Simulation summary

When Na2LiIrH6 in P-3m1 is calculated with r2SCAN shifted to the HSE06 gap with spin–orbit coupling, the refractive index in the long-wavelength limit is 1.76, the high-frequency dielectric constant ε∞ is 3.08, the refractive index at a wavelength of 589 nm is 1.79, the zero-frequency electronic birefringence Δn(0) is 0.044, the birefringence at 589 nm is 0.049 and the Vd is 30.

We ran r2SCAN+rVV10 shifted to the HSE06 gap on monoclinic ScHo2Tl3Se6 in C2/m and found that its refractive index in the long-wavelength limit is 2.79, its high-frequency dielectric constant ε∞ is 7.81, its refractive index at a wavelength of 589 nm is 3.09, its zero-frequency electronic birefringence Δn(0) is 0.122, its birefringence at 589 nm is 0.179 and its absorption threshold for vertical transitions at α = 1 μm⁻¹ is 2.57 eV.

We ran r2SCAN shifted to the HSE06 gap on rhombohedral Cu3Na2CsAs2 in R-3m and found that its refractive index in the long-wavelength limit is 2.99, its high-frequency dielectric constant ε∞ is 8.91, its refractive index at a wavelength of 589 nm is 4.36, its zero-frequency electronic birefringence Δn(0) is 0.386, its birefringence at 589 nm is 1.644 and its absorption threshold for vertical transitions at α = 1 μm⁻¹ is 1.12 eV.

We ran r2SCAN shifted to the HSE06 gap on orthorhombic IrSc2BiO8 in Cmmm and found that its refractive index in the long-wavelength limit is 2.53, its high-frequency dielectric constant ε∞ is 6.38, its refractive index at a wavelength of 589 nm is 2.92, its zero-frequency electronic birefringence Δn(0) is 0.493, its birefringence at 589 nm is 0.575 and its absorption threshold for vertical transitions at α = 1 μm⁻¹ is 2.24 eV.

When monoclinic PuK2As2O6 in C2/m is calculated with r2SCAN shifted to the HSE06 gap, the refractive index in the long-wavelength limit is 1.80, the high-frequency dielectric constant ε∞ is 3.24, the refractive index at a wavelength of 589 nm is 1.85, the zero-frequency electronic birefringence Δn(0) is 0.147, the birefringence at 589 nm is 0.179 and the Vd is 19.

When Li2CrVO4 in C2/m is calculated with r2SCAN+U shifted to the HSE06 gap, the refractive index in the long-wavelength limit is 2.07, the high-frequency dielectric constant ε∞ is 4.27, the refractive index at a wavelength of 589 nm is 2.14, the zero-frequency electronic birefringence Δn(0) is 0.280, the birefringence at 589 nm is 0.389 and the Vd is 13.

We ran r2SCAN shifted to the HSE06 gap with spin–orbit coupling on rhombohedral BiCaBaBr in R-3m and found that its refractive index in the long-wavelength limit is 2.46, its high-frequency dielectric constant ε∞ is 6.05, its refractive index at a wavelength of 589 nm is 2.97, its zero-frequency electronic birefringence Δn(0) is 0.042, its birefringence at 589 nm is 0.219 and its absorption threshold for vertical transitions at α = 1 μm⁻¹ is 2.20 eV.

When orthorhombic RhCdKF6 in Imma is calculated with r2SCAN shifted to the HSE06 gap, the refractive index in the long-wavelength limit is 1.55, the high-frequency dielectric constant ε∞ is 2.41, the refractive index at a wavelength of 589 nm is 1.58, the zero-frequency electronic birefringence Δn(0) is 0.065, the birefringence at 589 nm is 0.095 and the Vd is 26.

We ran r2SCAN+U shifted to the HSE06 gap on double perovskite MnNiEu2O6 and found that its refractive index in the long-wavelength limit is 2.52, its high-frequency dielectric constant ε∞ is 6.33, its refractive index at a wavelength of 589 nm is 2.97, its zero-frequency electronic birefringence Δn(0) is 0.084, its birefringence at 589 nm is 0.193 and its absorption threshold for vertical transitions at α = 1 μm⁻¹ is 2.28 eV.

When tetragonal ReGd2O5 in P4/n is calculated with r2SCAN shifted to the HSE06 gap, the refractive index in the long-wavelength limit is 2.37, the high-frequency dielectric constant ε∞ is 5.60, the refractive index at a wavelength of 589 nm is 2.50, the zero-frequency electronic birefringence Δn(0) is 0.209, the birefringence at 589 nm is 0.266 and the absorption threshold for vertical transitions at α = 1 μm⁻¹ is 2.51 eV.

When Ba3Pb2Cl10 in R-3m is calculated with r2SCAN+rVV10 shifted to the HSE06 gap, the refractive index in the long-wavelength limit is 1.86, the high-frequency dielectric constant ε∞ is 3.48, the refractive index at a wavelength of 589 nm is 1.91, the zero-frequency electronic birefringence Δn(0) is 0.003, the birefringence at 589 nm is 0.002 and the Vd is 29.

We ran r2SCAN shifted to the HSE06 gap on trigonal V2Zn3Pb3TeO14 in P321 and found that its refractive index in the long-wavelength limit is 2.04, its high-frequency dielectric constant ε∞ is 4.17, its refractive index at a wavelength of 589 nm is 2.10, its zero-frequency electronic birefringence Δn(0) is 0.009, its birefringence at 589 nm is 0.010 and its Vd is 26. In the lab, V2Zn3Pb3TeO14 (cheremnykhite) shows a refractive index of 1.986 (at 589 nm, least principal value).

We ran r2SCAN+rVV10 shifted to the HSE06 gap on C13H12S2 in P21212 and found that its refractive index in the long-wavelength limit is 1.89, its high-frequency dielectric constant ε∞ is 3.56, its refractive index at a wavelength of 589 nm is 1.95, its zero-frequency electronic birefringence Δn(0) is 0.242, its birefringence at 589 nm is 0.282 and its Vd is 20.

When Bi2O2Te in I4/mmm is calculated with r2SCAN shifted to the HSE06 gap, the refractive index in the long-wavelength limit is 3.54, the high-frequency dielectric constant ε∞ is 12.5, the refractive index at a wavelength of 589 nm is 4.42, the zero-frequency electronic birefringence Δn(0) is 0.435, the birefringence at 589 nm is 0.824 and the absorption threshold for vertical transitions at α = 1 μm⁻¹ is 1.68 eV.

When LiIO3 in P63 is calculated with r2SCAN shifted to the HSE06 gap, the refractive index in the long-wavelength limit is 1.92, the high-frequency dielectric constant ε∞ is 3.69, the refractive index at a wavelength of 589 nm is 1.96, the zero-frequency electronic birefringence Δn(0) is 0.208, the birefringence at 589 nm is 0.227 and the Vd is 30. In experiments on LiIO3 (P63), the refractive index is 1.86 (single crystal), the electronic permittivity is 3.61 (in the basal plane, measured optical dielectric tensor) and the size of the birefringence is 0.1406 (α, single crystal, at 1060 nm).

When Pb4Bi2S7 in R-3m is calculated with r2SCAN+rVV10 shifted to the HSE06 gap, the refractive index in the long-wavelength limit is 3.69, the high-frequency dielectric constant ε∞ is 13.6, the refractive index at a wavelength of 589 nm is 4.67, the zero-frequency electronic birefringence Δn(0) is 0.087, the birefringence at 589 nm is 0.003 and the absorption threshold for vertical transitions at α = 1 μm⁻¹ is 1.26 eV.

We ran r2SCAN+U shifted to the HSE06 gap on cubic WPaBa2O6 in Fm-3m and found that its refractive index in the long-wavelength limit is 2.26, its high-frequency dielectric constant ε∞ is 5.11, its refractive index at a wavelength of 589 nm is 2.48, its absorption threshold for vertical transitions at α = 1 μm⁻¹ is 2.25 eV, its calculated offset of the absorption onset above the band gap is 0.76 eV and its absorption threshold for vertical transitions at α = 10 μm⁻¹ is 2.84 eV.

We ran r2SCAN shifted to the HSE06 gap on Rb3TlIn2O6 in C2/m and found that its refractive index in the long-wavelength limit is 1.98, its high-frequency dielectric constant ε∞ is 3.92, its refractive index at a wavelength of 589 nm is 2.04, its zero-frequency electronic birefringence Δn(0) is 0.098, its birefringence at 589 nm is 0.108 and its Vd is 19.

We ran r2SCAN+rVV10 shifted to the HSE06 gap on hexagonal ZnRb6S4 in P6_3mc and found that its refractive index in the long-wavelength limit is 1.90, its high-frequency dielectric constant ε∞ is 3.62, its refractive index at a wavelength of 589 nm is 1.99, its zero-frequency electronic birefringence Δn(0) is 0.004, its birefringence at 589 nm is 0.007 and its Vd is 10.

When orthorhombic WIn2CeO8 in Cmmm is calculated with r2SCAN shifted to the HSE06 gap, the refractive index in the long-wavelength limit is 2.12, the high-frequency dielectric constant ε∞ is 4.51, the refractive index at a wavelength of 589 nm is 2.19, the zero-frequency electronic birefringence Δn(0) is 0.195, the birefringence at 589 nm is 0.218 and the Vd is 25.

We ran r2SCAN+rVV10 shifted to the HSE06 gap on monoclinic CuLiK2Cl6 in P2_1/c and found that its refractive index in the long-wavelength limit is 2.25, its high-frequency dielectric constant ε∞ is 5.08, its refractive index at a wavelength of 589 nm is 3.54, its zero-frequency electronic birefringence Δn(0) is 0.427, its birefringence at 589 nm is 2.542 and its absorption threshold for vertical transitions at α = 1 μm⁻¹ is 1.57 eV.

When triclinic NpCl2F2 in P-1 is calculated with r2SCAN+rVV10 shifted to the HSE06 gap, the refractive index in the long-wavelength limit is 1.78, the high-frequency dielectric constant ε∞ is 3.16, the refractive index at a wavelength of 589 nm is 1.81, the zero-frequency electronic birefringence Δn(0) is 0.275, the birefringence at 589 nm is 0.309 and the Vd is 29.

When orthorhombic BeRbP in Pnma is calculated with r2SCAN+rVV10 shifted to the HSE06 gap, the refractive index in the long-wavelength limit is 2.32, the high-frequency dielectric constant ε∞ is 5.37, the refractive index at a wavelength of 589 nm is 2.52, the zero-frequency electronic birefringence Δn(0) is 0.328, the birefringence at 589 nm is 0.481 and the Vd is 7.4.

We ran r2SCAN+U shifted to the HSE06 gap on tetragonal CoZn3Ca8Si8O28 in P-4 and found that its refractive index in the long-wavelength limit is 1.68, its high-frequency dielectric constant ε∞ is 2.83, its refractive index at a wavelength of 589 nm is 1.70, its zero-frequency electronic birefringence Δn(0) is 0.006, its birefringence at 589 nm is 0.005 and its Vd is 56.

We ran r2SCAN+rVV10 shifted to the HSE06 gap on Rb2ThCl4F2 in C2/m and found that its refractive index in the long-wavelength limit is 1.64, its high-frequency dielectric constant ε∞ is 2.70, its refractive index at a wavelength of 589 nm is 1.66, its zero-frequency electronic birefringence Δn(0) is 0.073, its birefringence at 589 nm is 0.080 and its Vd is 49.

We ran r2SCAN+U+rVV10 shifted to the HSE06 gap on monoclinic CrHoBr6 in C2 and found that its refractive index in the long-wavelength limit is 2.00, its high-frequency dielectric constant ε∞ is 4.00, its refractive index at a wavelength of 589 nm is 2.08, its zero-frequency electronic birefringence Δn(0) is 0.044, its birefringence at 589 nm is 0.054 and its Vd is 14.

When Rb3Bi2Cl9 in P321 is calculated with r2SCAN+rVV10 shifted to the HSE06 gap, the refractive index in the long-wavelength limit is 1.88, the high-frequency dielectric constant ε∞ is 3.52, the refractive index at a wavelength of 589 nm is 1.95, the zero-frequency electronic birefringence Δn(0) is 0.003, the birefringence at 589 nm is 0.006 and the Vd is 17.

When orthorhombic UPbNa2F8 in Pmmm is calculated with r2SCAN+U shifted to the HSE06 gap, the refractive index in the long-wavelength limit is 1.57, the high-frequency dielectric constant ε∞ is 2.47, the refractive index at a wavelength of 589 nm is 1.59, the zero-frequency electronic birefringence Δn(0) is 0.025, the birefringence at 589 nm is 0.028 and the Vd is 53.

We ran r2SCAN shifted to the HSE06 gap with spin–orbit coupling on hexagonal MoW2Se6 in P-6m2 and found that its refractive index in the long-wavelength limit is 3.44, its high-frequency dielectric constant ε∞ is 11.8, its refractive index at a wavelength of 589 nm is 4.14, its zero-frequency electronic birefringence Δn(0) is 0.731, its birefringence at 589 nm is 1.330 and its absorption threshold for vertical transitions at α = 1 μm⁻¹ is 1.70 eV.

We ran r2SCAN+rVV10 shifted to the HSE06 gap on TlSrScCl6 in P-31c and found that its refractive index in the long-wavelength limit is 1.77, its high-frequency dielectric constant ε∞ is 3.12, its refractive index at a wavelength of 589 nm is 1.81, its zero-frequency electronic birefringence Δn(0) is 0.019, its birefringence at 589 nm is 0.019 and its Vd is 29.

When trigonal FeAcIO6 in P312 is calculated with r2SCAN shifted to the HSE06 gap, the refractive index in the long-wavelength limit is 2.51, the high-frequency dielectric constant ε∞ is 6.31, the zero-frequency electronic birefringence Δn(0) is 0.592, the birefringence at 589 nm is 1.384, the absorption threshold for vertical transitions at α = 1 μm⁻¹ is 1.47 eV and the calculated offset of the absorption onset above the band gap is 0.31 eV.

We ran r2SCAN+U shifted to the HSE06 gap on monoclinic Fe6OF11 in Cm and found that its refractive index in the long-wavelength limit is 1.65, its high-frequency dielectric constant ε∞ is 2.73, its refractive index at a wavelength of 589 nm is 1.78, its zero-frequency electronic birefringence Δn(0) is 0.127, its birefringence at 589 nm is 0.345 and its absorption threshold for vertical transitions at α = 1 μm⁻¹ is 2.10 eV.